Calculated properties

## BiFe<sub>4</sub>Ta<sub>4</sub>Sb<sub>3</sub> (#215)
rSCAN results
cell volume per atom: 17 Å³/atom

## corundum-type In2O3 (R-3c)
LDA results
cell volume per atom: 13 Å³/atom
experiment: volume = 12.61 Å³/atom (diffraction)

## Zn<sub>3</sub>Mg<sub>2</sub>O<sub>5</sub> (#160)
PBE+rVV10L results
calculated max. energy gap near E<sub>F</sub>: 1.134 eV
calculated HOMO-LUMO energy gap ΔE<sub>HL</sub>: 1.134 eV
experiment: Zn0.6Mg0.4O (alloy, wurtzite, P63mc): optical gap = 4.35 eV (film, 298 K, approximate, excitonic absorption edge, barrier layers, optical transmittance)

## (010) In2GaAlSb4 surface (Cm), 6.8 Å thin film
r2SCAN results
specific surface energy: 0.5 J/m^2

## In2Ga4P3As3 (Cm)
PBEsol results
ρ<sub>calc</sub>: 4.963 g/cm3
mean nearest-neighbour (NN) spacing: 2.424 Å
a-axis length: 14.97 Å
b-axis lattice constant: 4.004 Å
lattice parameter c: 9.583 Å
angle β between the conventional lattice vectors a and c: 105.7 °

## SnZnSb<sub>2</sub>(110) surface (#122), 4.4 Å thick film
PBEsol results
ionization potential: 4.8 eV

## CrSi2-type TaGe<sub>2</sub>(0001) surface, 11.4 Å thick film
rSCAN results
work function φ: 4.5 eV

## VSe<sub>2</sub> (#164)
vdW-DF-cx results
density of states within about 0.2 eV of the Fermi energy: 0.693 states/eV per atom
mean magnitude of the group velocity on the Fermi surface: 3.172 10⁵ m/s
spin polarization near E<sub>F</sub>: 0.49 %
maximum atom-resolved spin moment: 0.443 μB

## In6As5Sb (Cm)
PBEsol results
remark: doubtful
modulus of rigidity (Hill average): 21.89 GPa
isotropic Young's modulus in the Voigt–Reuss–Hill (VRH) scheme: 57.89 GPa
Poisson's ratio (Voigt–Reuss–Hill average): 0.322
empirical Vickers hardness estimate: 3.305 GPa
longitudinal sound speed in the polycrystalline material: 3.846 km/s
transverse sound velocity v<sub>t</sub> of the polycrystalline aggregate: 1.969 km/s

## AlN(10-10) surface, 10.8 Å thick film
revTPSS results
calculated bandgap: 2.8 eV
experiment: bulk AlN (P63mc): band gap = 6.02 eV (298 K, direct)

## 3C-SiC (F-43m), neutral C-on-Si antisite, 54-atom cell
PBE results
avg. 1NN radial relaxation around the defect (+ outward, − inward): -0.201 Å
largest displacement of a host atom: 0.201 Å

## L12 Pb<sub>3</sub>La
revPBE results
cell volume per atom: 32 Å³/atom
experiment: volume = 30.16 Å³/atom (diffraction)

## Sn5S7Se3 (Cm)
vdW-DF-cx results
calculated E<sub>g</sub>^dir: 0.919 eV

## GaAl4P2Sb3 (R3m)
PBEsol results
remark: doubtful: the gap is so narrow that the bands may be inverted
m<sub>e</sub>*: 0.39 m_e

## Al<sub>2</sub>NbTi<sub>3</sub>C<sub>2</sub> (#156)
PBEsol results
a-axis length: 3.042 Å
lattice parameter c: 13.75 Å

## FeB-type TiSi (Pnma), (010) surface, 11.0 Å film
PBE results
specific surface energy: 1.9 J/m^2

## NiCoSrAs<sub>2</sub>(100) surface (#119), 8.1 Å thick film
PBE results
density of states within about 0.2 eV of the Fermi energy: 0.609 states/eV per atom
spin polarization near E<sub>F</sub>: 7.19 %

## TiZr<sub>2</sub>Se<sub>6</sub>, neutral Ti vacancy (V<sub>Ti</sub>) in a sheet, 36 atoms per supercell
PBE results
work function φ: 6.0 eV

## GaAl<sub>3</sub>Te<sub>2</sub>Se<sub>2</sub> (#156)
PBE+D3(BJ) results
hole effective mass (harmonic mean over directions): 0.307 m_e
modulus of rigidity (Hill average): 17.36 GPa
isotropic Young's modulus in the Voigt–Reuss–Hill (VRH) scheme: 43.29 GPa
highest zone-center phonon frequency of the computed cell: 440.8 1/cm
formation energy referenced to the P-6m2 phases of Ga<sub>2</sub>TeSe and Al<sub>2</sub>TeSe: -15.66 meV/atom

## Sn<sub>2</sub>S<sub>3</sub>Se (#6), two-dimensional (2D) nanosheet, 2L
PBE+D3(BJ) results
mean nearest-neighbour (NN) spacing: 2.607 Å
vertical height h between the lowest and highest atoms: 9.002 Å
average layer-to-layer distance: 5.892 Å

## Al<sub>3</sub>Ga (#12), substitutional B on the Ga site (B<sub>Ga</sub>), 1 out of 9
PBE results
substitutional energy: 1.9 eV

## BiSbTe<sub>3</sub> (#8), two-dimensional (2D) nanosheet, layer count 1
PBE+D3(BJ) results
mean nearest-neighbour (NN) spacing: 2.882 Å
vertical height h between the lowest and highest atoms: 3.926 Å
a-axis length: 4.313 Å
b-axis lattice constant: 23.98 Å

## HgSbSe<sub>2</sub>S, two-dimensional (2D) nanosheet
PBEsol+D3 results
EA: 4.8 eV

## Co<sub>4</sub>Mo<sub>3</sub>W (#187)
r2SCAN results
spin polarization near E<sub>F</sub>: -20.50 %

## Mg<sub>4</sub>GeSiO<sub>8</sub> (#156), neutral O vacancy (V<sub>O</sub>) (site 3 of 4), 28-atom cell, chemical potentials of the pure elements
SevenNet-0 (machine-learned potential) results
defect formation enthalpy ΔH<sub>f</sub>: 4.5 eV

## AgP2VSe6 (C2)
PBE+D3(BJ) results
average layer-to-layer distance: 6.500 Å

## Fe2S3 (R-3c), (0001) surface, 4.6 Å film
PBEsol results
remark: doubtful
mean nearest-neighbour (NN) spacing: 2.119 Å
film thickness t from the outermost nuclear positions: 2.675 Å
shortest interatomic contact: 1.907 Å

## Sn<sub>2</sub>SSe(100) surface (#31), 8.2 Å thick film
r2SCAN results
calculated bandgap: 1.2 eV

## NbRuCoAl (P4mm), (110) surface, 4.3 Å film
r2SCAN results
remark: doubtful: it includes the strain energy of another functional's geometry
specific surface energy: 2.0 J/m^2

## 2H-MoS<sub>2</sub>, substitutional Sb on the Mo site (Sb<sub>Mo</sub>), x_Sb = 12.5%
HSE06 results
remark: doubtful
total magnetic moment per cell: 0.500 μB
maximum atom-resolved spin moment: 0.113 μB

## Y<sub>3</sub>SiF<sub>5</sub> (#189), neutral Y vacancy (V<sub>Y</sub>), 27 atoms per supercell
PBEsol results
remark: doubtful
total magnetic moment per cell: 1.001 μB

## TaSiC<sub>2</sub> (#156), neutral C vacancy (V<sub>C</sub>) (next to 3 Si and 1 Ta), 36 atoms per supercell
PBEsol results
density of states within about 0.4 eV of the Fermi energy: 0.413 states/eV per atom